Calculated properties

ordered Sn0.5Ge0.25Si0.25O2 in C2 by MACE-MPA-0+D3(BJ) (machine-learned potential) (remark: without LO-TO splitting) → highest-frequency Γ mode without LO–TO splitting 937 cm-1
B8 AlP, +0.5% (0001) biaxial strain by DFT-r2SCAN (remark: without LO-TO splitting) → highest-frequency Γ mode without LO–TO splitting 457 cm-1
trigonal Se in P3221, -3.6% biaxial strain in the (0001) plane, other dimensions held by MACE-MPA-0+D3(BJ) (machine-learned potential) (remark: doubtful: it relaxed to a cell whose proportions differ from the given one's by over 8%; without LO-TO splitting) → highest-frequency Γ mode without LO–TO splitting 189 cm-1; vs observed: unstrained Se (trigonal, P3121): highest zone-centre phonon = 237 cm⁻¹ (A1 mode, Raman scattering)
2H-SiC in P6_3mc, -0.75% (0001) biaxial strain by EDIP (force field) (remark: without LO-TO splitting) → highest-frequency Γ mode without LO–TO splitting 1104 cm-1; vs observed: unstrained SiC (3-layer polytype, F-43m): highest zone-centre phonon = 795 cm⁻¹ (Raman)
Al2GaPAs2 in Cm by DFT-PBEsol (remark: without LO-TO splitting) → highest-frequency Γ mode without LO–TO splitting 415 cm-1
ordered Ga0.5Al0.5Sb in Pmc2_1, +1.8% shear deformation between [100] and [010] by MACE-MPA-0 (machine-learned potential) (remark: without LO-TO splitting) → highest-frequency Γ mode without LO–TO splitting 286 cm-1
W3MoO12 in P4, -2% biaxial strain in the (001) plane by DFT-PBE (remark: without LO-TO splitting) → highest-frequency Γ mode without LO–TO splitting 1034 cm-1
KAgSiF6 in F-43m by PBE+D3(BJ) (remark: without LO-TO splitting) → highest-frequency Γ mode without LO–TO splitting 687 cm-1